{"compound": "BaMgC2O6", "space_group": "R-3", "method": "HSE06", "mean atomic volume [Å3/atom]": 12.4, "experimental value": "BaMgC2O6 (R32): volume 12.21 Å³/atom (diffraction)"}
{"compound": "YWN3", "space_group": "R3c", "system": "at 10 GPa", "method": "TM", "mean atomic volume [Å3/atom]": 11.6}
{"compound": "NaBi2TaO6", "space_group": "R3, No. 146", "system": "(10-10) biaxial strain, ε = -3%", "method": "AM05", "mean atomic volume [Å3/atom]": 14.0}
{"compound": "Na2ZrAs2", "space_group": "P-3m1, No. 164", "method": "PBEsol", "mean atomic volume [Å3/atom]": 22.7}
{"compound": "vanadium disilicide (VSi2)", "space_group": "Fddd, No. 70", "system": "(100) biaxial strain, ε = -0.5%", "method": "r2SCAN", "mean atomic volume [Å3/atom]": 12.4, "experimental value": "unstrained VSi2 (P6422): volume 12.82 Å³/atom (diffraction)"}
{"compound": "CsRbV2N4", "space_group": "F-43m, No. 216", "method": "HSE12s", "mean atomic volume [Å3/atom]": 17.2}
{"compound": "Na3Sr3AsSb2", "space_group": "P-62m, No. 189", "system": "pressurized to 4.5 GPa", "method": "HSE06", "mean atomic volume [Å3/atom]": 27.3}
{"compound": "Ta3Mo5", "space_group": "P4/mmm, No. 123", "method": "r2SCAN", "mean atomic volume [Å3/atom]": 16.4}
{"compound": "KB3S5", "space_group": "P1, No. 1", "system": "under uniaxial strain of +2.4% in the [010] direction", "method": "PBEsol", "mean atomic volume [Å3/atom]": 20.6}
{"compound": "Mn4GaAl", "space_group": "Cmmm, No. 65", "method": "PET-OMat-S (machine-learned potential)", "mean atomic volume [Å3/atom]": 11.6}
{"compound": "VAs4", "space_group": "C2/c, No. 15", "method": "PET-OMat-S (machine-learned potential)", "mean atomic volume [Å3/atom]": 19.9}
{"compound": "La2Pt2SbAs", "space_group": "C2/m", "method": "MS0", "mean atomic volume [Å3/atom]": 23.6}